{"compound": "C40 NbSi2", "space_group": "P6222", "method": "DFT-PBE", "energy of formation [eV/atom]": -0.56, "measured": "formation enthalpy -138.2 kJ/mol"}
{"compound": "tetragonal BaSrRe2O6", "space_group": "P4/mmm, no. 123", "method": "DFT-r2SCAN", "largest atomic moment [μB]": 1.14, "magnetisation [T]": 0.00, "lead of parallel spins over the best other order [meV per magnetic atom]": -407}
{"compound": "PbFCl-type lanthanum fluoride selenide", "space_group": "P4/nmm, no. 129", "method": "DFT-HSE06", "computed least direct gap [eV]": 1.99, "measured": "band gap 2.3 eV (powder, diffuse reflectance)"}
{"compound": "AgGaSiS4", "space_group": "I-4", "method": "HSEsol", "energy of formation [eV/atom]": -0.69}
{"compound": "monoclinic LiCrV2O6", "space_group": "C2/c, no. 15", "method": "DFT-PBE", "net moment [μB/atom]": 0.50}
{"compound": "orthorhombic LaAuIn", "space_group": "Pnma, no. 62", "method": "DFT-r2SCAN", "computed band gap [eV]": 0.00}
{"compound": "monoclinic Ca2ThI6", "space_group": "P2/m, no. 10", "method": "r²SCAN+rVV10", "volume [Å³/atom]": 39.6}
{"compound": "tetragonal PdSb2 (palladium diantimonide)", "space_group": "I4/mmm, no. 139", "method": "DFT-r2SCAN", "net moment [μB/atom]": 0.00}